1. tetragonal zirconium dioxide, biaxially strained by +2% in the (100) plane: DFT-PBEsol volume per atom 11.4 Å^3/atom; vs measured: unstrained ZrO2 (P42/nmc): volume 11.16 Å³/atom (diffraction)
2. Ta<sub>2</sub>TiMo<sub>9</sub> intermetallic (space group Immm, orthorhombic): hybrid DFT (HSE06) computed VBM–CBM gap 0.00 eV
3. CsRbV<sub>2</sub>N<sub>4</sub> (cesium rubidium vanadium nitride) (space group F-43m, cubic), [110] axis strained uniaxially by +2%: PET-OMAD-S (machine-learned potential) min. optical phonon freq. at Γ (imag. as negative) 47.51 cm⁻¹
4. aluminium phosphide (space group P4<sub>2</sub>/mnm, tetragonal), [001] axis strained uniaxially by +1.5%: PET-OMAD-S (machine-learned potential) volume per atom 21.5 Å^3/atom
5. Zn₄SSeTe₂ (space group Cm, monoclinic): hybrid DFT (HSE06) min. optical phonon freq. at Γ (imag. as negative) 51.35 cm⁻¹
6. CaAgPtGe<sub>2</sub> (calcium silver platinum germanide) (space group I-4m2, tetragonal): DFT (r2SCAN) out-of-plane (c-axis) ρλ product 11.13 10⁻¹⁶ Ω m²
7. LiScPb<sub>2</sub>O<sub>6</sub> (lithium scandium lead oxide) (space group R3, rhombohedral): DFT-PBEsol m<sub>e</sub>* 0.41 m0
8. TiGe (titanium germanide) (space group P-6m2, hexagonal), at the lattice parameters of SnGe: DFT (r2SCAN) density of states within about 0.2 eV of the Fermi energy 0.689 states/eV per atom, near-E<sub>F</sub> spin polarization 98.05 %, maximum site-projected spin moment 0.628 μB
9. B2 TiCo (space group Pm-3m), +4.5% shear strain between [001] and [110]: hybrid DFT (HSE06) computed VBM–CBM gap 0.00 eV; vs measured: unstrained TiCo (Pm-3m): band gap 0 eV (a metal, no gap)
10. InGaS<sub>2</sub>Te (space group Cc, monoclinic): DFT-PBEsol static dielectric constant 12.4
11. Cd3Hg2Se5 (space group I-4m2), -2% uniaxial strain along [100]: DFT-PBEsol volume per atom 28.2 Å^3/atom
12. VSi<sub>2</sub>I<sub>6</sub> (space group C2/m, monoclinic): LC-ωPBE net magnetic moment μ 0.33 μ_B/atom
13. LaPdSb (space group F-43m): AM05 min. optical phonon freq. at Γ (imag. as negative) 114.7 cm⁻¹
14. WMo<sub>3</sub>Se<sub>8</sub> (tungsten molybdenum selenide) (space group P-6m2, hexagonal), [11-20] axis strained uniaxially by +1.5%: HSE06+D3(BJ) volume per atom 19.0 Å^3/atom
15. Cu4MnSe4 (space group I-42m), at 16 GPa: PET-OMat-S (machine-learned potential) (remark: without LO-TO splitting) ω<sub>max</sub>(Γ) 303 cm⁻¹
16. bismuth tetratitanate (space group C2/m, monoclinic), biaxially strained by +2% in the (001) plane: hybrid DFT (HSE06) unit-cell parameter a 15.01 Å, lattice parameter b 3.835 Å, c-axis length 10.19 Å, mass density 6.188 g/cc, mean nearest-neighbour distance 1.942 Å, shortest Bi–neighbor distance in the first coordination shell 2.119 Å; vs measured: unstrained Bi2Ti4O11 (C2/c): density 6.1 g/cm³ (single crystal, pycnometric)
17. Cd<sub>4</sub>ZnTe<sub>5</sub> (cadmium zinc telluride) (space group I-4m2, tetragonal): DFT-PBEsol B<sub>0</sub> 43 GPa
18. In<sub>2</sub>AlAs<sub>2</sub>Sb (space group Imm2, orthorhombic): DFT (r2SCAN) unit-cell parameter a 4.312 Å, lattice parameter b 4.342 Å, c-axis length 18.36 Å, mass density 5.103 g/cc, mean nearest-neighbour distance 2.606 Å
19. CaO4Br2 (space group Ccce): r2SCAN+D3(BJ) min. optical phonon freq. at Γ (imag. as negative) 73.10 cm⁻¹
20. Sn<sub>3</sub>S<sub>5</sub>Se (space group P31m, trigonal), biaxially strained by +1.5% in the (0001) plane: rVV10 volume per atom 24.5 Å^3/atom
21. VTiCN (space group R3m, rhombohedral), under 7.5 GPa: hybrid DFT (HSE06) (remark: without LO-TO splitting) ω<sub>max</sub>(Γ) 758 cm⁻¹
22. SiP (space group R-3m): RPA@r2SCAN formation energy -0.18 eV/atom; vs measured: SiP (Cmc21): formation enthalpy -61.9 kJ/mol (298 K)
23. TiRhGe (titanium rhodium germanide) (space group P-62m, hexagonal): DFT-PBEsol B<sub>0</sub> 194 GPa
24. ScZn<sub>2</sub> intermetallic (space group P-3m1, trigonal): DFT-PBEsol (remark: without LO-TO splitting) ω<sub>max</sub>(Γ) 255 cm⁻¹